Crystal	Space group	lab value	Theory	Result
Sm2O3	P6_3	Sm2O3 (phase not stated): density = 7.43 g/cm³ (288 K, pycnometry)	r2SCAN	density 6.84 g cm⁻³
Rb2Bi2(SeO3)3F2	Cm	volume = 16.72 Å³/atom (293 K, diffraction)	r2SCAN	mean atomic volume 16.9 Å³/atom
Zr10Fe10Si10H9	P-4	-	r2SCAN	density 6.06 g cm⁻³; decomposition energy (negative if stable) -2 meV per atom; energy of cohesion 4.99 eV per atom; density of states at the Fermi level 0.25 per eV per atom
TlPdBr3	Pbam	-	r2SCAN+rVV10	density 6.68 g cm⁻³; energy of cohesion 2.87 eV per atom
ZnMoTeO6	P2_12_12	-	PBE	E_form -1.53 eV per atom
TaB2	P6_3/mmc	TaB2 (P6/mmm): density = 12.58 g/cm³, cohesive energy = 502.9 kcal/mol (derived from the formation enthalpy)	r2SCAN	density 11.52 g cm⁻³; energy of cohesion 7.49 eV per atom; density of states at the Fermi level 0.07 per eV per atom
CaRh6P4	P-6m2	-	r2SCAN	bulk elastic modulus 213 GPa
Be11CP6	R3	-	diffusion Monte Carlo on cohesion (with LDA's fixed nodes, against r2SCAN+rVV10)	DMC correction to E_coh -0.43 eV per atom
KSc(SO4)2	C2	-	PBE0	calculated energy gap 7.59 eV
TiCl2	P-3m1	-	HSE06	magnetic moment 0.00 μ_B/atom
Cs3AlO3	P2_1/c	-	r2SCAN	E_form -2.09 eV per atom
trigonal HfMo2O8	P-3m1	-	HSE06	E_form -2.41 eV per atom